Calculated properties

NbMoPt6 (P4/mmm, No. 123) (-1% biaxial strain in the (001) plane) was studied in GGA-PBEsol, where its strain perpendicular to the (001) plane equals 1.153 %. iodine (I) (I4/mmm, No. 139) was studied in PBEsol+D3(BJ), where its mean atomic volume equals 34.3 Å³ per atom. In the lab, I (Cmce) shows a volume of 41.15 Å³/atom (100 K, diffraction). Within B3LYP, Zr2PtS4Se2 (Cm) is found to have a theoretical electronic band gap of 1.88 eV. Within PET-OMat-S+D3(BJ) (machine-learned potential), cubic sodium niobium oxide (at 2 GPa) is found to have a lowest optical phonon frequency at Γ (imaginary shown as negative) of -157.9 1/cm. Cs3AlF6 (I4/mmm) was studied in SevenNet-l3i5+D3(BJ) (machine-learned potential), where its lowest optical phonon frequency at Γ (imaginary shown as negative) equals -106.6 1/cm. Zr2Zn3Al3 (Pmmm) (-0.75% biaxial strain in the (100) plane) was studied in r2SCAN meta-GGA, where its mean atomic volume equals 16.4 Å³ per atom. Ta2TiVO8 (Cmmm, No. 65) was studied in r2SCAN meta-GGA, where its net magnetization equals 0.25 Bohr magnetons per atom. Within r2SCAN meta-GGA, Zr2FeIr (P4/mmm, No. 123) (spins parallel) is found to have a net magnetization of 0.34 Bohr magnetons per atom. Within vdW-DF2, HfCoGa2 (Cmcm, No. 63) is found to have an electronic DOS in a window of about ±0.2 eV centered on the Fermi energy of 0.520 states/eV per atom. Within rSCAN, Ta3Co4Ge4 (Immm) (remark: doubtful: it includes the strain energy of another functional's geometry) is found to have a ΔEf of -0.24 eV per atom. Pb5Se2I6 (C2/m) was studied in DFT-LDA, where its theoretical electronic band gap equals 1.49 eV. Within HSE06 hybrid DFT, MgTaRu2 (Fm-3m, No. 225) is found to have a ΔEf of -0.51 eV per atom. Ti3NiS6 (R-3, No. 148) (+0.8% biaxial strain in the (0001) plane) was studied in GFN1-xTB (tight binding) (remark: doubtful: it relaxed to a cell whose proportions differ from the given one's by over 8%), where its mean atomic volume equals 17.3 Å³ per atom. In experiments on unstrained Ti3NiS6 (R-3), the volume is 16.95 Å³/atom (diffraction). C4H10Cl2N6O4Zn (P2_1/c, No. 14) was studied in DFT-LDA, where its theoretical electronic band gap equals 4.45 eV. S (Pnnm) (at 6 GPa) was studied in HSE06+D3(BJ), where its theoretical minimum direct energy gap equals 2.763 eV. TaCo3 (I4/mmm, No. 139) was studied in PET-OMat-S (machine-learned potential), where its mean atomic volume equals 12.2 Å³ per atom. In the lab, TaCo3 (Pm-3m) shows a volume of 12.36 Å³/atom (diffraction). Within r2SCAN meta-GGA, HfZrS2Se2 (Cm, No. 8) is found to have a theoretical electronic band gap of 0.94 eV. C14H8Hg2I4S6 (P-1) (+0.75% biaxial strain in the (001) plane) was studied in HSE06+D3, where its theoretical minimum direct energy gap equals 2.753 eV, its strain-induced change in total energy equals -0.153 meV per atom and its average in-plane stress (tensile positive) equals 0.072 GPa. Within GGA-PBEsol, NbMoCo8Al2 (P3m1, No. 156) is found to have a mean atomic volume of 11.7 Å³ per atom. Within HSE06 hybrid DFT, Mg3Al2SiO8 (Cm) is found to have a theoretical electronic band gap of 5.34 eV. Within MGGAC, cubic hafnium(IV) nitride (+2.4% uniaxial strain along [111]) is found to have a hole conductivity effective mass (directional harmonic mean) of 0.550 mₑ. Within DFT-LDA, double perovskite Ba2CdOsO6 is found to have an electronic DOS in a window of about ±0.2 eV centered on the Fermi energy of 0.592 states/eV per atom, a near-EF spin polarization of 63.52 % and a largest single-site spin moment (m_max) of 0.914 Bohr magnetons. MgPt4Ag (F-43m, No. 216) was studied in HISS, where its theoretical electronic band gap equals 0.00 eV. Within GGA-PBEsol, Y4Ta2O11 (P-1) (remark: doubtful: the cell isn't fully relaxed) is found to have a ΔEf of -3.48 eV per atom.